Simulation summary

With DFT (r2SCAN), we obtain for the (010) surface of GeCSi6 (space group Cm) (3.7 Å film) a conduction band minimum below the vacuum level of 4.39 eV.
Experiment gives Mg (P63/mmc) a volume of 23.79 Å³/atom (diffraction). Calculations on hcp magnesium metal (space group P63/mmc) with DFT (LDA) yield an average volume per atom of 21.7 Å³ per atom.
Calculations on disodium tellurite (Na2TeO3) (space group P-3) with DFT-PBEsol yield a total (electronic + ionic) dielectric constant of 9.0.
Measurements on Pb2SnSe3 (alloy, Fm-3m) find a band gap of 0.1 eV (film, doped, 2 K, infrared Landau-level magneto-spectroscopy). Calculations on Pb2SnSe3 (space group I4/mmm) with hybrid DFT (HSE06) yield a computed minimum direct band gap of 0.311 eV.
Calculations on a PbFCl-type BaFCl(100) slab (t_film = 6.5 Å) with DFT (r2SCAN) yield an E_vac − E_VBM of 6.04 eV.
With MACE-MPA-0 (machine-learned potential), we obtain for a TaNbGa6(110) slab (space group Cmme) (t_film = 6.9 Å) a surface energy γ of 1.24 J/m2.
With HSE06@PBE, we obtain for the (100) surface of LaLuS3 (space group P21/m) (6.9 Å film) a conduction band minimum below the vacuum level of 2.70 eV.
Calculations on a neutral P-on-In antisite in zinc-blende InP (space group F-43m) (32-atom cell, In-rich) with MACE-MPA-0 (machine-learned potential) yield an E_form of 2.12 eV.
With DFT (LDA), we obtain for the (110) surface of HfW2CrN2 (space group P4mm) (8.6 Å film) (remark: doubtful) a workfunction of 4.06 eV.
With DFT-PBEsol, we obtain for a neutral Al vacancy (site 1 of 6) in Al6N5P (space group P3m1) (36-atom cell) (remark: doubtful) a density of states within about 0.4 eV of the Fermi energy of 0.159 states/eV per atom.
With DFT (LDA), we obtain for a neutral Mo vacancy (site 2 of 2) in WMo3Se8 (space group P-6m2) (36-atom cell) (remark: doubtful: the moment doesn't fit the electron count, so bands are partly filled on this k-mesh) a total spin moment per cell of 0.699 μ_B and a largest single-site spin moment (m_max) of 0.147 μ_B.
Calculations on Ga3PAs2 (space group Imm2) with MACE-MPA-0 (machine-learned potential) yield a formation energy per atom of -0.38 eV/atom.
As measured, bulk Co3B (Pnma) has a band gap of 0 eV (a metal, no gap). With DFT-PBEsol, we obtain for the (010) face of tricobalt boride (Co3B) (space group Pnma) (t_film = 9.8 Å) a computed bandgap energy of 0.00 eV.
Calculations on the (110) surface of SnPb2S3 (space group I4/mmm) (8.9 Å film) with SevenNet-l3i5 (machine-learned potential) yield a surface energy γ of 0.22 J/m2.
Experimentally, H2FeO2 (P-3m1) has an ordered moment of 3.5 μB (for Fe, 10 K, neutron powder diffraction). With LDA+U, we obtain for H2FeO2 (space group P-3m1) (remark: doubtful: the run may have ended in a false, metastable or unconverged electronic or spin state) a largest single-site spin moment (m_max) of 3.549 μ_B.
Calculations on the (100) face of zirconium titanate (ZrTiO4) (space group Pmn21) (t_film = 5.8 Å) with DFT-PBEsol yield a surface energy γ of 0.37 J/m2.
With rev-vdW-DF2, we obtain for a two-dimensional crystal of Ge4S2SeTe (space group Pm) (1L) (remark: doubtful) a conduction band minimum below the vacuum level of 3.90 eV.
When InN (P63mc) is measured, the electron affinity is 5.8 eV (approximate). With DFT (LDA), we obtain for a zinc-blende indium(III) nitride(110) slab (t_film = 3.5 Å) a conduction band minimum below the vacuum level of 4.64 eV.
With DFT-PBE, we obtain for Si2CGe (space group P3m1) a density of states within about 0.4 eV of the Fermi energy of 0.191 states/eV per atom.
Calculations on a Zn2CdO3(100) slab (space group Cmc21) (t_film = 15.4 Å) with BLYP+D3(BJ) yield a conduction band minimum below the vacuum level of 4.99 eV.
Calculations on a LiAgSe(100) slab (space group P21) (t_film = 4.1 Å) with vdW-DF-cx yield a conduction band minimum below the vacuum level of 2.57 eV.
With DFT-PBE, we obtain for In on the Sn site in CaSnF6 (space group R-3) (on 1 of 4 sublattice sites) a total spin moment per cell of 1 μ_B and a largest single-site spin moment (m_max) of 0.126 μ_B.
With vdW-DF-C09, we obtain for a two-dimensional crystal of CdI2-type vanadium(IV) telluride (4L) a magnetization M of 0.35 Bohr magnetons per atom.
Calculations on a ZrTaIr2Si2(100) slab (space group Pmn21) (t_film = 3.9 Å) with DFT (r2SCAN) yield a workfunction of 4.09 eV.